Simulation summary

With PBE, we obtain for Y₄PSe₃ (space group Pm3̄m) a formation energy per atom of -1.79 eV per atom.

With PBE, we obtain for VNbSi₂ (space group Cmmm) a formation energy per atom of -0.30 eV per atom.

With SevenNet-l3i5 (machine-learned potential), we obtain for V₅Ta₂TiC₄ (space group P3m1) (remark: without LO-TO splitting) an ω_max(Γ) of 620 cm-1.

With HSE06@PBE, we obtain for GeZrO₃ (space group Amm2) a calculated energy band gap of 3.52 eV.

Calculations on VMg₄N₄ (space group P4̄3m) with LDA yield a net spin moment of 0.11 μ_B/atom.

With PBEsol, we obtain for Pb₃HgSTe₃ (space group Pmm2) a calculated lowest direct bandgap of 0.395 eV.

With PET-OMat-S (machine-learned potential), we obtain for Zn₃CdSTe₃ (space group Pm) an incompressibility of 44 GPa.

Calculations on Ca2InGe (space group Fmmm) with MS2 yield a calculated energy band gap of 0.00 eV.

With PBEsol, we obtain for Al₃GaAs₄ (space group Amm2) (uniaxial strain ε = -1.5% along [100]) a strain energy per atom of 1.797 meV per atom and a σ (uniaxial, tension positive) of -1.682 GPa.

With PBE+U, we obtain for Ba3ZnCrO6 (space group R-3c) a formation energy per atom of -2.55 eV per atom.

With PBEsol, we obtain for HfZrSi₂O₈ (space group Imm2) a calculated lowest direct bandgap of 3.015 eV.

With PBEsol, we obtain for Ti₂CaBaO₆ (space group P4/mmm) (-1.5% isotropic strain within the (001) plane) a lattice parameter a of 3.859 angstrom, a lattice constant c of 7.893 angstrom, a theoretical density of 5.214 g/cm³, an average nearest-neighbor distance of 2.089 angstrom, a shortest Ba nearest-neighbour distance of 2.729 angstrom and a longest center-to-vertex distance in the Ba coordination polyhedron of 2.840 angstrom.

Calculations on Co₁₁Sr₃B₄ (space group P6/mmm) with PBE yield a formation energy per atom of -0.03 eV per atom.

Calculations on Pb2CO3Br2 (space group P4/mbm) (at 2.5 GPa) with r²SCAN yield a hole effective mass mh* harmonically averaged over directions of 0.780 m0.

With PBEsol, we obtain for HfCo₂Si₂ (space group I4/mmm) (-1.6% isotropic strain within the (001) plane) an average volume per atom of 12.8 Å³/atom.

Calculations on skippenite (Bi2Se2Te) (space group R-3m) (-0.8% uniaxial strain along [11-20]) with LDA yield an average volume per atom of 29.0 Å³/atom. As measured, unstrained Bi2Se2Te (R-3m) has a volume of 29.43 Å³/atom (diffraction).